Calculated properties

crystal	space group	system	lab value	method	remark	result
BaPtGe (barium platinum germanide)	P2₁3	-	volume 25.59 Å³/atom (diffraction)	DFT-PBE	-	volume 27 Å³ per atom
HfTi₂VO₈ (hafnium titanium vanadium oxide)	P2	[010] axis strained uniaxially by +2%	-	DFT (LDA)	-	net moment 0.1 μB per atom
intermetallic W₂Pt	Fm-3m	-	-	DFT-r2SCAN	-	density 16.86 g/cm³; mean distance to the nearest neighbour 2.621 Å; lattice constant a 6.052 Å; mean distance from the Pt site to its 8 nearest neighbours 2.621 Å
R8 Si	R-3	-	Si (Fd-3m): shear modulus 68.9 GPa, Young's modulus 169 GPa (along cantilever length), longitudinal speed of sound 8430 m/s, or 8.43 km/s; Si (amorphous): Knoop hardness 1183 kgf/mm²; Si (cubic, Fd-3m): transverse speed of sound 5.344 km/s (0 K); Si (phase not stated): Poisson's ratio 0.22 (isotropic average)	DFT (LDA)	doubtful	shear modulus (Hill average) 61.62 GPa; Young's modulus (Hill average) 148.6 GPa; Poisson's ratio (Hill average) 0.206; Vickers hardness (empirical estimate) 9.305 GPa; longitudinal speed of sound in a polycrystal 7.920 km/s; transverse speed of sound in a polycrystal 4.820 km/s
Zn₄SSe₃	Pmm2	P = 2 GPa	-	rev-vdW-DF2	doubtful: the average over energy may be far from the value at the Fermi level itself, and can even change the other way	density of states within about 0.2 eV of the Fermi level 0.192 states/eV per atom
NaI	Fm-3m	at 0.5 GPa	NaI (Fm-3m) at ambient pressure: band gap 5.9 eV (at an uncertain temperature)	HSE06@PBE	-	theoretical band gap 4.7 eV
rhombohedral NaNbO₃	R3c	-	-	DFT (LDA)	doubtful	mean distance to the nearest neighbour 1.979 Å
Pd3Ni3In2Sb2	Pmm2	-	-	DFT (LDA)	-	volume 17 Å³ per atom